DFT results

ordered Si2.5Ge0.5N4 in R-3m was studied in WC (remark: doubtful: it includes the strain energy of another functional's geometry), where its energy of mixing from Ge3N4 and Si3N4 in the Fd-3m structure equals 37.15 meV/atom.
A neutral W vacancy in WTa2C3 in P21/m (24-atom cell) was studied in r²SCAN+SOC, where its density of states within about 0.4 eV of the Fermi level equals 0.278 states/eV per atom.
Within DFT (PBE), MnP-type PtGe (100) in Pnma (11.5 Å film) (remark: doubtful) is found to have a density of states within about 0.2 eV of the Fermi level of 0.314 states/eV per atom.
Experiment gives LuBa2Cu3O6 (P4/mmm) a = 3.84, c = 11.841 Å (diffraction). LuBa2Cu3O6 in P4/mmm was studied in DFT (r2SCAN), where its lattice constant a equals 3.823 Å, its lattice constant c equals 11.93 Å, its density equals 7.014 g/cm³, its mean distance to the nearest neighbour equals 2.065 Å and its shortest distance between two atoms equals 1.796 Å.
A freestanding sheet of α-SnS (1 layer) was studied in MACE-MPA-0 (machine-learned potential) (remark: doubtful: it includes the strain energy of another functional's geometry), where its energy of formation equals -0.41 eV per atom.
Within DFT (PBEsol), Nb2Ta2C3 in R3m is found to have a density of states within about 0.4 eV of the Fermi level of 0.358 states/eV per atom.
As measured, CdO (cubic, Fm-3m) has a formation enthalpy of -60.86 kcal/mol (298 K). wurtzite CdO in P63mc was studied in DFT (PBEsol), where its energy of formation equals -1.01 eV per atom.
A neutral C vacancy (next to 3 Hf and 1 Si) in HfSiC2 in R3m (28-atom cell, from the pure elements) was studied in DFT (PBE), where its defect formation energy equals 1.13 eV.
Within DFT (PBE), PdPtGe2 (100) in Pmn21 (7.4 Å film) is found to have a surface energy of 1.12 J/m².
BaSrHfTiO6 in Pmmm was studied in B3LYP (remark: doubtful: it includes the strain energy of another functional's geometry), where its energy of mixing from BaSrHf2O6 and BaSrTi2O6 in the Cmmm structure equals 10.79 meV/atom.
Experimentally, NaCl (Fm-3m) has an electron affinity of 0.5 eV (single crystal, from Ag vacuum threshold minus Ag contact barrier, internal photoemission threshold). NaCl (110) (21.8 Å film) was studied in DFT (PBE), where its electron affinity equals 1.82 eV.
Within PET-OMat-S (machine-learned potential), In3Al3P3Sb2As in Pmm2 is found to have a longitudinal speed of sound in a polycrystal of 4.625 km/s, a transverse speed of sound in a polycrystal of 2.571 km/s and an elastic Debye temperature of 285.2 K.
When undoped InP (zincblende, F-43m) is measured, the band gap is 1.42 eV (0 K). Within PBE0, Pb substituting for In in InP in I-4m2 (under -0.5% of biaxial strain in the (001) plane, 1 in 16) is found to have a computed widest gap near the Fermi level of 0.473 eV and a largest spin moment on one atom of 0.062 μB.
Within PW91, ordered In0.5Ga0.5Bi (001) in P42/nmc (9.9 Å film) is found to have a work function of 4.28 eV.
Within hybrid DFT (HSE06), a sheet of Hf2S3Se is found to have an electron affinity of 4.88 eV.
Within DFT (r2SCAN), tetragonal FeZr2 (101) (6.3 Å film) is found to have a density of states within about 0.2 eV of the Fermi level of 1.169 states/eV per atom.